{"formula": "MgNb2O6", "sg": "C2/m", "measured": "MgNb2O6 (Pbcn): volume 11.31 Å³/atom (diffraction)", "xc": "r2SCAN", "cell volume per atom [Å^3/atom]": 12}
{"formula": "In2NAs", "sg": "Pmc21", "xc": "WC", "cell volume per atom [Å^3/atom]": 21}
{"formula": "K2NiF4-type Rb2MgF4", "xc": "r2SCAN", "cell volume per atom [Å^3/atom]": 16}
{"formula": "tetragonal RuO4", "sg": "I-42m", "xc": "HSE06+D3", "cell volume per atom [Å^3/atom]": 17}
{"formula": "Sr2TaNO3", "sg": "Cmcm", "case": "-1.2% biaxial strain in the (010) plane", "xc": "PBEsol", "cell volume per atom [Å^3/atom]": 14}
{"formula": "tetragonal YScAl2N4", "sg": "P4/mmm", "xc": "HSE06", "cell volume per atom [Å^3/atom]": 11}
{"formula": "orthorhombic Al3NPAs", "sg": "Imm2", "xc": "PET-OMat-S (machine-learned potential)", "cell volume per atom [Å^3/atom]": 17}
{"formula": "tetragonal Ba2MgAl7", "sg": "P-4m2", "xc": "HSE03", "cell volume per atom [Å^3/atom]": 24}